Calculated properties

Ti3TaNb4Ru8 [P4mm], +1% biaxial strain in the (100) plane, other dimensions held by r²SCAN (remark: doubtful) → strain energy 4.567 meV atom⁻¹
ordered W0.5Mo0.5S2 [#187] by GW (G₀W₀@LDA) → calculated band-gap energy 1.3 eV [lab value: W0.5Mo0.5S2 (alloy, P63/mmc): band gap 1.4 eV (photoluminescence at ambient conditions)]
TaW3 [Pm-3n] by EAM (force field) (remark: without LO-TO splitting) → highest-frequency Γ mode without LO–TO splitting 280 cm^-1
Mo3ReS8 [Imm2], +1% biaxial strain in the (010) plane by GFN1-xTB (tight binding) (remark: doubtful: it relaxed to a cell whose proportions differ from the given one's by over 8%) → N(E) within ~0.4 eV of E_F 0.230 states/eV per atom, strain energy 1.926 meV atom⁻¹, ⟨σ_∥⟩ (tension positive) 1.743 GPa
ordered Ge0.5Si0.5O2 [#65], at 4 GPa by PBE → cell volume per atom 9 Å^3/atom
MnSn2 [I4/mcm], +1% uniaxial strain along [100], other dimensions held by PBE → N(E) within ~0.2 eV of E_F 0.557 states/eV per atom, spin polarisation near the Fermi level -22.36 %, largest single-site spin moment (m_max) 2.393 μB, strain energy 0.724 meV atom⁻¹, σ_uniaxial (tensile > 0) 1.460 GPa [lab value: unstrained MnSn2 (CuAl2 (C16) type, I4/mcm): ordered moment 2.36 μB (for Mn, 77 K, neutron diffraction)]
GeSSe, 2D sheet, on the lattice of SnSSe by PBEsol (remark: doubtful) → electron affinity 6.2 eV
ordered Sn0.125Si0.875C [#156], -2.4% biaxial strain in the (0001) plane by PBEsol → CBM effective mass 0.38 m_e
PbCsBrCl2 perovskite [#123] by GW (G₀W₀@LDA) → calculated min. direct gap 2.785 eV [lab value: PbCsBrCl2 (alloy, Pnma): band gap 2.88 eV]
AlGa4InP6 [#146] by PBEsol (remark: doubtful) → one-third of the trace of the high-frequency dielectric tensor 10.20, long-wavelength index of refraction (isotropic average) 3.194
YScInN3 [P3m1] by HSE06 → calculated min. direct gap 3.222 eV
beta′-ZnCu by SevenNet-l3i5 (machine-learned potential) → cell volume per atom 13 Å^3/atom [lab value: volume 12.77 Å³/atom (diffraction)]
ordered GeS1.5Se0.5, 2D sheet, on the lattice of Sn2S3Se by PBE (remark: doubtful) → electron affinity 5.9 eV
cesium sulfide (Cs2S) [#225] by rSCAN → calculated band-gap energy 2.2 eV
In3GaSe2S2 [P3m1] by HSE06@PBE → calculated band-gap energy 1.2 eV
Re3B [#63], at 20 GPa by r²SCAN → N(E) within ~0.2 eV of E_F 0.509 states/eV per atom